Computed values

Within HSE06+D3(BJ), Pt3SSe2Te3 (P3m1) (+2% uniaxial strain along [1-100]) is found to have an energy relative to the unstrained cell of 3.814 meV/atom and a uniaxial stress, positive in tension of 2.971 GPa.
tetragonal PoAlGaS4 (I-4) was studied in optB88-vdW, where its longitudinal speed of sound in a polycrystal equals 3.682 km/s, its transverse speed of sound in a polycrystal equals 2.280 km/s and its elastic Debye temperature equals 259.7 K.
Within LDA, YGaAl2N4 (Pmm2) (+3.6% uniaxial strain along [010]) is found to have a calculated smallest direct gap of 2.289 eV.
Within PBEsol, tetragonal NiCuAl2 (P4/mmm) is found to have a formation energy of -0.45 eV/atom.
cubic Pt3Rh (Pm-3m) was studied in HSE06, where its volume equals 14.7 Å³/atom.
Within GW (G₀W₀@PBE), GeSnO3 (R-3c) is found to have a calculated band gap of 3.13 eV.
tetragonal Mg2ScSn (P4/mmm) was studied in rSCAN, where its density of states within about 0.2 eV of the Fermi level equals 0.350 states/eV per atom and its mean Fermi velocity equals 6.799 10⁵ m/s.
A15 Nb3Sb (under 4 GPa) was studied in r2SCAN, where its shear modulus (Hill average) equals 94.99 GPa, its Young's modulus (Hill average) equals 245.8 GPa, its elastic constant C11 equals 361.3 GPa, its elastic constant C12 equals 117.2 GPa, its elastic constant C44 equals 80.27 GPa and its Poisson's ratio (Hill average) equals 0.294.
tetragonal MgCu2Ga (P4/mmm) was studied in vdW-DF-cx (remark: without LO-TO splitting), where its highest zone-center phonon equals 300 cm-1.
BaLaPd2P2 (P-3m1) (at 3 GPa) was studied in HSEsol+SOC, where its density of states within about 0.2 eV of the Fermi level equals 0.206 states/eV per atom.
Within SevenNet-l3i5 (machine-learned potential), rhombohedral CsRbSn2O3 (R-3m) is found to have a formation energy of -1.42 eV/atom.
Within WC, monoclinic Be2Zn2S3Se (Pm) is found to have a hole mass (harmonic mean over directions) of 0.473 m_e.
hexagonal AuCuGa2O4 (P-6m2) (under 8 GPa) was studied in r2SCAN+D4, where its volume equals 11.0 Å³/atom.
Within MACE-MPA-0 (machine-learned potential), orthorhombic Ba2SnOS3 (Immm) is found to have a volume of 24.9 Å³/atom.
Within rVV10, tetragonal Mg4ZnSn (P4/mmm) is found to have a formation energy of -0.05 eV/atom.
AlN (R3m) (+1.6% uniaxial strain along [0001]) was studied in PBEsol+D3(BJ), where its volume equals 10.5 Å³/atom. Experimentally, unstrained AlN (P63mc) has a volume of 10.43 Å³/atom (diffraction).
Within HSE06, KRhF6 (R-3) (at 10 GPa) is found to have a magnetic moment of 0.25 μB/atom.
orthorhombic InGaAl2P4 (Pmm2) was studied in HSE06, where its calculated band gap equals 2.21 eV.
Within HISS, rhombohedral SnB2TiSe6 (R-3) is found to have a volume of 23.2 Å³/atom.
Within PBEsol, rhombohedral BaSrPtGa (R3m) is found to have an elastic constant C13 of 8.88 GPa, an elastic constant C33 of 18.05 GPa, an elastic constant C44 of 3.95 GPa, a Drude plasma energy (mean over directions) of 3.204 eV, a Drude plasma energy (in the basal plane) of 3.423 eV and a Drude plasma energy (along c) of 2.713 eV.
Within rigid-ion Morse (force field), BaZnO2 (Cmcm) (at 8 GPa) is found to have a volume of 14.3 Å³/atom. As measured, BaZnO2 (P3121) at ambient pressure has a volume of 17.00 Å³/atom (diffraction).
Within PBEsol, trigonal MgBeZn4Se6 (P3m1) is found to have a bulk modulus of 63 GPa.
Na2YSbTe4 (P2/m) was studied in r2SCAN (remark: without LO-TO splitting), where its highest zone-center phonon equals 181 cm-1.
Within r2SCAN, trigonal Cu2GaAlO4 (P-3m1) (under 12 GPa) is found to have a lowest optical phonon at the zone centre (negative if imaginary) of 52.18 cm⁻¹, a mean lattice thermal conductivity at 300 K of 55.92 W/(m K), a lattice thermal conductivity across the c axis at 300 K of 51.39 W/(m K), a lattice thermal conductivity along the c axis at 300 K of 64.98 W/(m K) and a mean lattice thermal conductivity at 300 K with a single isotope of each element of 57.12 W/(m K).
Pt2CuAl3 (P-3m1) was studied in HSE06, where its formation energy equals -0.90 eV/atom.
rhombohedral KNaBa2Br6 (R3) (biaxial ε∥ = +0.75%, (0001) plane) was studied in r2SCAN, where its lattice constant a equals 8.115 Å, its lattice constant c equals 20.88 Å, its density equals 3.415 g/cm³, its mean distance to the nearest neighbour equals 3.087 Å, its shortest distance from Ba to its first shell of neighbours equals 3.198 Å and its longest distance from Ba to its first shell of neighbours equals 3.274 Å.
Within r2SCAN, orthorhombic Rb2Cu2HfS4 (C222) (-1.5% [001] uniaxial strain) is found to have an energy relative to the unstrained cell of 1.220 meV/atom and a uniaxial stress, positive in tension of -1.081 GPa.
hexagonal V4N2PAs (P-6m2) was studied in r2SCAN, where its density of states within about 0.2 eV of the Fermi level equals 0.674 states/eV per atom.
tetragonal NbPd2Pt (P4/mmm) was studied in MS-B86bl, where its density of states within about 0.2 eV of the Fermi level equals 1.354 states/eV per atom and its mean Fermi velocity equals 2.447 10⁵ m/s.
Within PET-OMAD-S+D3(BJ) (machine-learned potential), triclinic Tl3Ga3SeS2Te3 (P1) (under 3 GPa) (remark: without LO-TO splitting) is found to have a highest zone-center phonon of 323 cm-1.
Within PBEsol, tetragonal Al3P2Sb (I-4m2) (+1% [001] uniaxial strain) is found to have an energy relative to the unstrained cell of 0.472 meV/atom and a uniaxial stress, positive in tension of 0.691 GPa.
Within r2SCAN, hexagonal NiCu5 (P-6m2) is found to have a resistivity at 300 K of 2.9 μΩ cm.